Within DFT-PBE, Cd2SeSO8 in Pm (+2% biaxial strain in the (001) plane, other dimensions held) is found to have a mean nearest-neighbor separation of 1.709 Å, a shortest bond length from O to its first coordination sphere of 1.475 Å and a longest O bond length in the first coordination shell of 1.696 Å.
Within DFT-PBE, Li2ZnSnS4 in Pmn21 is found to have a conduction-band effective mass of 0.29 m0.
Within DFT-PBE, GaNb2C MAX phase is found to have an electronic density of states near the Fermi level (within about 0.2 eV) of 0.433 states/eV per atom.
Within DFT (LDA), Zn3CdSSe3 in R3m, #160 is found to have a minimum optical phonon frequency ω_min at the Γ point (imaginary modes negative) of 56.60 1/cm.
Within DFT-r2SCAN, GaInS2 in P4/mmm, #123 is found to have an E_form of -0.47 eV atom⁻¹.
Hf3W2C5 in I-4m2, #119 was studied in DFT-r2SCAN, where its density equals 11.06 g/cm³, its mean nearest-neighbor separation equals 2.083 Å, its lattice parameter a equals 3.408 Å, its unit cell dimension c equals 24.89 Å and its mean bond length between the Hf site and its 4 nearest neighbours equals 2.162 Å.
Within PET-MAD-S 1.6 (machine-learned potential), GaIn3Sb2As2 in Pmm2, #25 (remark: without LO-TO splitting) is found to have a top zone-centre optical mode of 230 1/cm.
Within DFT-PBEsol, a 2D slab of Ga4TeSeS2 (remark: doubtful) is found to have an E_vac − E_VBM of 5.42 eV.
Mg7La in P4/mmm was studied in PBE+SOC, where its D(EF) equals 0.537 states/eV per atom.
Within DFT (LDA), GaInSSe in R3m, #160 (+3% uniaxial strain along [11-20], other dimensions held) is found to have a harmonic average of the effective mass of holes over crystal directions of 0.167 m0.
Within PBE+U, ZrNiO3 in R-3, #148 is found to have a lattice parameter a of 5.358 Å and a unit cell dimension c of 14.11 Å.
AlH2F in P4/mmm, #123 was studied in DFT-r2SCAN, where its minimum optical phonon frequency ω_min at the Γ point (imaginary modes negative) equals 241.6 1/cm.
hcp Co in P63/mmc was studied in DFT-PBEsol, where its net magnetization equals 1.61 μB per atom. Experimentally, it has a saturation moment per atom of 1.72 μB (bulk).
Within DFT-r2SCAN, L12 Fe3Ni in Pm-3m (remark: doubtful) is found to have a mean Fermi speed of 3.086 10⁵ m/s.
AlSi2S6 in C222, #21 was studied in MACE-MPA-0 (machine-learned potential) (remark: doubtful: it relaxed to a cell whose proportions differ from the given one's by over 8%), where its E_form equals -0.47 eV atom⁻¹.
Within PET-OMAD-S (machine-learned potential), LiNaS2 in P63/mmc, #194 (+1.6% uniaxial strain along [1-100]) is found to have an atomic volume of 19.2 Å³ per atom.
Within PBEsol+U, CeSrO3 in P3m1, #156 (-2% biaxial strain in the (0001) plane) (remark: doubtful) is found to have a harmonic average of the effective mass of holes over crystal directions of 4.299 m0.
Pb2SnTiO6 in P4mm was studied in DFT-PBE, where its conduction-band effective mass equals 0.53 m0.
Within PET-OMAD-S (machine-learned potential), CdAu3 in Pm-3m, #221 (at 12 GPa) is found to have an atomic volume of 16.2 Å³ per atom. Experiment gives CdAu3 (P4/mmm) at ambient pressure a volume of 17.46 Å³/atom (diffraction).
CaLiP in P-62m, #189 was studied in DFT (LDA), where its E_form equals -1.12 eV atom⁻¹.
Within GFN1-xTB (tight binding), WMo3S8 in Pmm2, #25 (+0.8% biaxial strain in the (010) plane) (remark: doubtful: it relaxed to a cell whose proportions differ from the given one's by over 8%) is found to have a harmonic average of the effective mass of holes over crystal directions of 0.908 m0, a ΔE vs. the undeformed cell of 1.389 meV per atom and a mean biaxial stress (tension positive) of 1.562 GPa.
HfTiN2 in P-6m2 was studied in PBEsol+SOC (remark: doubtful), where its mean Fermi speed equals 4.109 10⁵ m/s.
Within DFT-PBEsol, Zn3CdMg2O6 in Cm, #8 (+1% biaxial strain in the (001) plane) (remark: doubtful) is found to have a harmonic average of the effective mass of holes over crystal directions of 0.646 m0.
Within GFN1-xTB (tight binding), W3MoS2Se6 in P3m1 is found to have an atomic volume of 18.5 Å³ per atom.
h-BN (+1.5% biaxial strain in the (0001) plane) was studied in DFT (LDA), where its atomic volume equals 8.9 Å³ per atom. In the lab, unstrained BN (P63/mmc) shows a volume of 9.04 Å³/atom (diffraction).
AlGaAs2 in F-43m, #216 was studied in DFT-PBEsol, where its lattice parameter a equals 11.35 Å, its density equals 4.484 g/cm³ and its mean nearest-neighbor separation equals 2.455 Å.
Within GLLB-SC, AlGaN2 in Pmn21, #31 is found to have a computed bandgap of 4.39 eV.
Within LAK, Zn2PdTi in Fm-3m, #225 (+2.4% uniaxial strain along [110], other dimensions held) is found to have a computed bandgap of 0.00 eV.
Within SevenNet-0 (machine-learned potential), PtNi in R-3m, #166 is found to have an E_form of -0.03 eV atom⁻¹. When PtNi (P4/mmm) is measured, the formation enthalpy is -0.096 eV/atom (298 K, calorimetry).
IrSrBaO4 in I4mm, #107 (-4.5% uniaxial strain along [100]) was studied in MACE-MPA-0 (machine-learned potential), where its ΔE vs. the undeformed cell equals 14.43 meV per atom and its axial stress under uniaxial loading (tensile positive) equals -7.401 GPa.
A 2D slab of NbTeSe was studied in DFT-PBE, where its electronic density of states near the Fermi level (within about 0.2 eV) equals 1.034 states/eV per atom and its average in-plane Young's modulus of the sheet equals 67.87 N/m.
SnPtSe4 in C2/m (+1.2% biaxial strain in the (100) plane) was studied in PBE+D3(BJ), where its longest Se bond length in the first coordination shell equals 2.729 Å and its strain perpendicular to the (100) plane equals -2.437 %.